First-principles data

* MoMnAs (P-43m, No. 215), [110] axis strained uniaxially by -0.75%: hybrid DFT (HSE06) average volume per atom 14.9 Å³ per atom
* CoNi2Al3 (P-3m1, No. 164): AM05 average volume per atom 11.6 Å³ per atom
* BaMg2Si2O7 (C2/c, No. 15), (001) biaxial strain, ε = +1.5%: rigid-ion Morse (force field) average volume per atom 13.6 Å³ per atom [observed: unstrained BaMg2Si2O7 (C2/c): volume 13.19 Å³/atom (diffraction)]
* LaLiCdAs2 (P3m1), +1.5% biaxial strain in the (0001) plane: DFT-PBEsol average volume per atom 23.7 Å³ per atom
* CrAu3 (Pm-3m), -1% biaxial strain in the (001) plane: PET-OMat-S (machine-learned potential) average volume per atom 17.3 Å³ per atom
* B2 TiRu (Pm-3m, No. 221), [111] axis strained uniaxially by -1.5%: DFT (r2SCAN) average volume per atom 14.4 Å³ per atom [observed: unstrained TiRu (Pm-3m): volume 14.42 Å³/atom (diffraction)]
* B2 PdAl: HISS average volume per atom 14.1 Å³ per atom
* CsRbH2 (P4/mmm, No. 123), (110) biaxial strain, ε = -1.2%: PBEsol+D3(BJ) average volume per atom 22.3 Å³ per atom